We ran GGA-PBEsol on a (110) film of Ba2Zn (about 12 Å thick, with Sr for the outermost Ba) and found that its work function is 2.74 eV.

When the point defect Br<sub>S</sub> (next to 1 Pb, 3 Rb and 2 Th) in Rb<sub>2</sub>ThPbS<sub>4</sub> (space group P2/m) (12.5% Br-doped) is calculated with HSE, the calculated widest gap near the Fermi level is 1.720 eV, the calculated gap between filled and empty levels is 0.852 eV, the net spin moment of the cell is 1 μB and the largest spin moment on one atom is 0.188 μB.

When the (001) surface of ZrGe<sub>3</sub> (space group Cmcm) (film thickness 5.7 Å) is calculated with HSE, the work function is 4.38 eV.

We ran r²SCAN on Rb<sub>2</sub>PdH<sub>4</sub> (space group P4<sub>2</sub>/mnm) and found that its electron effective mass is 0.96 m_e.

When KAgCdS<sub>2</sub> (space group P2/c) is calculated with r²SCANh, the calculated widest gap near the Fermi level is 2.899 eV and the calculated gap between filled and empty levels is 2.899 eV. In experiments on KAgCdS2 (alloy, P-3m1), the band gap is 1.92 eV (diffuse reflectance).

We ran GGA-PBEsol on the (010) surface of TaNbNi (space group Fddd) (8.4 Å film) and found that its density of states within about 0.2 eV of the Fermi level is 1.083 states/eV per atom.

We ran r²SCAN on the neutral point defect C<sub>As</sub> in TiNbCAs (space group P-3m1) (32 atoms per supercell, pure elements as reference) and found that its formation energy is 2.53 eV.

When the (100) surface of Cs<sub>4</sub>RuO<sub>4</sub> (space group I4/m) (film thickness 17.0 Å) is calculated with WC (remark: not the ground state), the calculated band gap is 0.31 eV.

When WGeSi (space group Fmm2) is calculated with r²SCAN, the volume is 14.2 Å³/atom.

We ran DFT-LDA on the (11-20) surface of Bi<sub>2</sub>Sb<sub>2</sub>Te<sub>3</sub> (space group R-3m) (film thickness 10.9 Å) (remark: doubtful: it includes the strain energy of another functional's geometry) and found that its surface energy is 0.53 J/m2.

When copper metavanadate (space group P-1) is calculated with HSE, the magnetic moment is 0.11 μB/atom.

When CuIn<sub>3</sub>P<sub>2</sub>S<sub>2</sub> (space group P-4m2) is calculated with PET-OMAD-S (machine-learned potential), the volume is 23.0 Å³/atom.

We ran GGA-PBEsol on a neutral indium-site vacancy (V(In)) in cubic InNi4Tm (space group No. 216) (simulation box of 24 atoms) (remark: doubtful) and found that its density of states within about 0.4 eV of the Fermi level is 1.935 states/eV per atom and its net spin moment of the cell is 7.419 μB.

When Cs<sub>4</sub>CuAg<sub>3</sub>O<sub>4</sub> (space group Fmm2) is calculated with r²SCAN, the shear modulus (Hill average) is 9.39 GPa, the Young's modulus (Hill average) is 25.06 GPa, the energy of mixing from CsAgO and CsCuO in the I4/mmm structure is -0.315 meV/atom, the Poisson's ratio (Hill average) is 0.334, the longitudinal speed of sound in a polycrystal is 2.710 km/s and the transverse speed of sound in a polycrystal is 1.352 km/s.

When MgPtPdAl (space group F-43m) is calculated with GGA-PBEsol, the volume is 14.7 Å³/atom.

We ran GGA-PBEsol on Hf<sub>4</sub>CuZn (space group P4/mmm) and found that its density of states within about 0.2 eV of the Fermi level is 0.735 states/eV per atom, its shear modulus (Hill average) is 54.21 GPa, its Young's modulus (Hill average) is 142.0 GPa, its elastic constant C11 is 193.9 GPa, its elastic constant C12 is 81.98 GPa and its elastic constant C13 is 103.7 GPa.

When a sheet of PbZnSeTe (space group P3m1) (1 layer) is calculated with SOGGA (remark: doubtful), the electron affinity is 4.28 eV.

We ran r²SCAN on a 2D sheet of Sn<sub>2</sub>NiF<sub>6</sub> (space group P-3) (2L) and found that its calculated band gap is 2.92 eV.

We ran r²SCAN on the (11-20) surface of BaSrRhGe (space group R3m) (film thickness 4.3 Å) and found that its work function is 2.53 eV.

We ran vdW-DF-C09 on the (11-20) surface of SrAl<sub>2</sub>H<sub>2</sub> (space group P-3m1) (film thickness 9.0 Å) and found that its density of states within about 0.2 eV of the Fermi level is 0.383 states/eV per atom.

We ran DFT-LDA on a neutral F interstitial in Hg2STe (space group I-42d) (32-atom cell, from the pure elements) (remark: doubtful: it includes the strain energy of another functional's geometry) and found that its formation energy is -1.30 eV.

When the neutral point defect Al<sub>B</sub> in Ru<sub>4</sub>Al<sub>3</sub>B<sub>2</sub> (space group P4/mmm) (36 atoms per supercell, pure elements as reference) is calculated with BEEF-vdW (remark: doubtful: it includes the strain energy of another functional's geometry), the formation energy is 1.78 eV.

When the point defect P<sub>As</sub> in Ba<sub>2</sub>As (space group I4/mmm) (1 out of 10) is calculated with GGA-PBEsol, the density of states within about 0.4 eV of the Fermi level is 0.639 states/eV per atom.

We ran EAM (force field) on the (110) surface of MgPd<sub>5</sub>Ag<sub>4</sub> (space group P4/mmm) (film thickness 8.9 Å) and found that its surface energy is 0.87 J/m2.

When P substituting for Se in Cu3AsSe4 (space group P-43m) (25% P) is calculated with MS-B86bl, the density of states within about 0.4 eV of the Fermi level is 0.458 states/eV per atom.

When Ta<sub>2</sub>NbP<sub>3</sub> (space group R32) is calculated with r²SCAN, the lattice constant a is 5.753 Å, the lattice constant c is 9.960 Å, the density is 9.559 g/cm³, the mean distance to the nearest neighbour is 2.535 Å and the shortest distance between two atoms is 2.534 Å.

We ran r²SCAN+D3(BJ) on the neutral point defect V<sub>N</sub> (site 1 of 3) in GaAl<sub>5</sub>N<sub>3</sub>As<sub>3</sub> (space group P1) (24 atoms per supercell, pure elements as reference) (remark: doubtful: it includes the strain energy of another functional's geometry) and found that its formation energy is 3.01 eV.

We ran HSE on Pt<sub>2</sub>AuZn<sub>3</sub> (space group P4/mmm) and found that its calculated band gap is 0.00 eV.

We ran r²SCAN on Cd<sub>3</sub>Hg<sub>2</sub>Te<sub>5</sub> (space group Imm2) and found that its electron effective mass is 0.04 m_e.

We ran GGA-PBEsol on the neutral point defect Sn<sub>Mg</sub> (10-fold site) in Sr<sub>2</sub>Mg<sub>6</sub>Sn<sub>3</sub> (space group P31m) (33 atoms per supercell, pure elements as reference) and found that its formation energy is -0.45 eV.

We ran GGA-PBEsol on the point defect Al<sub>Ga</sub> in GaSiTe<sub>4</sub> (space group I-4) (1 out of 8) and found that its substitution energy is -0.20 eV.

When the point defect Bi<sub>Ge</sub> in Ge<sub>2</sub>SnTe<sub>4</sub> (space group P-1) (1 out of 10) is calculated with SG4, the density of states within about 0.4 eV of the Fermi level is 0.397 states/eV per atom.